DFT results

[r²SCAN] Ni3SrGe2(0001) slab (P6_3/mmc), slab: large: energy of oxygen adsorption with the regularized-restored SCAN (r²SCAN) functional = -1.37 eV
[r²SCAN] AlCoSc (Cmcm): B0 = 113 GPa
[r2SCAN+rVV10] ZrY3O6(0001) slab (R-3) (remark: may be polar): surface formation energy = 1.27 J/m²
[r²SCAN] Al2Zn2Sm (I4/mmm): B0 = 88 GPa
[r²SCAN] Au15Ag40Mo (P1): shear elastic modulus = 31 GPa, elastic modulus (E) = 86 GPa
[r²SCAN] HgBaSe2 (Pmc2_1): B0 = 34 GPa
[r2SCAN, quasi-harmonic to first order] LaAsS (Pnma): average linear CTE at 300 K (r2SCAN) = 10.9 10⁻⁶/K, average linear thermal expansion coefficient from 300 to 1000 K calculated with r2SCAN = 11.4 10⁻⁶/K, r2SCAN-calculated mean Grüneisen constant at 300 K = 1.51, r2SCAN thermal pressure coefficient at 300 K = 2.45 MPa/K
[the study of a defect (r2SCAN, against HSE06's band edges, with one trapped carrier's self-interaction removed)] SnZrO4 (Cmmm), calcium at the tin position (Ca_Sn): defect formation energy at mid-gap under the most favorable growth conditions = 1.90 eV
[PBEsol against the same mixture relaxed again] PtNi3Ce4 (Pmm2), compare: mixture: energy above the competing phase assemblage at the GGA-PBEsol level = 158 meV atom⁻¹
[r2SCAN+rVV10] ZnBaAsF (P4/nmm): shear elastic modulus = 33 GPa, elastic modulus (E) = 83 GPa
[a hybrid's calculation of manganese's light (HSE06 ΔSCF on r2SCAN+U's structure, scaled to measurement)] spinel zinc rhodium oxide: emission energy Eem of Mn²⁺ = 2.241 eV
[an optimally tuned hybrid with spin-orbit coupling] GaLa2N3 (C2/c): calculated energy gap = 2.60 eV